Computed values

formula, symmetry, system, experiment, method, remark, average volume per atom [Å3/atom]
Hg7S4Se3, R3m, -, -, Stillinger-Weber (force field), -, 26
Sc2CS, P3m1, -, -, PBE, -, 20
Hf5SiN8, I-4, at 4 GPa, -, PBE, -, 13
palladium, I4/mmm, -, Pd (Fm-3m): volume 14.75 Å³/atom (diffraction), r²SCAN, -, 15
CaCdZnS3, P3m1, "biaxial ε∥ = -2%, (0001) plane", -, PBE, -, 25
LaNi2Ge2, I4/mmm, -, -, r²SCAN, -, 17
Nb2AsP, Pc, under an applied pressure of 12 GPa, -, PBE, -, 16
GeSi9, R3m, "biaxial ε∥ = +1.5%, (0001) plane", -, GFN1-xTB (tight binding), -, 23
InAl3PAs3, Pm, -1.6% uniaxial deformation along [001], -, GFN1-xTB (tight binding), -, 22
TbVGe, Pnma, -, -, PBE, -, 20
GaAl2PAs2, Cm, "biaxial ε∥ = -1.5%, (001) plane", -, PBEsol, -, 22
BaSrZrSnO6, Pmmm, -, -, r²SCAN, -, 14
Mn2PtNi5, P4/mmm, -1% uniaxial deformation along [100], -, PBEsol, -, 11
carborundum, R3m, under an applied pressure of 9 GPa, SiC (P3m1) at ambient pressure: volume 10.34 Å³/atom (diffraction), PBEsol, -, 10
TaTi3Si4, Pmmm, -, -, SevenNet-l3i5 (machine-learned potential), -, 15
AlB7N8, P-6m2, under an applied pressure of 2 GPa, -, PET-OMAD-S+D3(BJ) (machine-learned potential), -, 9
Ga6TeS2Se3, P321, -3.6% biaxial strain in the (0001) plane, -, PET-OMat-S+D3(BJ) (machine-learned potential), -, 23
PbBi, P-6m2, -, -, PBEsol, -, 30
hafnium zirconate, Pc, -, -, PBEsol, -, 12
Ga6PAs2Sb3, Pm, -1.5% uniaxial deformation along [001], -, PET-MAD-S 1.6 (machine-learned potential), -, 25
Co3Mn2S2, R-3m, -, -, PBEsol, -, 12
Li4Hf2SiGeO10, P-4m2, -, -, MACE-MPA-0 (machine-learned potential), -, 11
Sr2RuSnO6, P4/mmm, under an applied pressure of 8 GPa, -, PBE, not the ground state, 13
YInSc2Al2N6, C2, +0.8% uniaxial strain along [010], -, PET-OMAD-S (machine-learned potential), -, 11
GeSi3O8, C2, -, -, rigid-ion Morse (force field), -, 14
CsGeI2Br, Pmmm, -, -, PBEsol, -, 37
In3GaSe3S, P3m1, "biaxial ε∥ = +0.75%, (0001) plane", -, PBE+D3(BJ), -, 28
FeRuCo2Ni2, Pm, +2% uniaxial deformation along [010], -, PBE, -, 12
Mg3Hg5S7Se, P3m1, -, -, MACE-MPA-0 (machine-learned potential), -, 26
PbZnO2, P4/nmm, -, -, PBEsol, -, 18
Ga3AlAs4, P-4m2, "biaxial ε∥ = +2%, (001) plane", -, PBE, -, 24
niobium disulphide, I41/a, -, -, MACE-MPA-0 (machine-learned potential), doubtful: it relaxed to a cell whose proportions differ from the given one's by over 8%, 20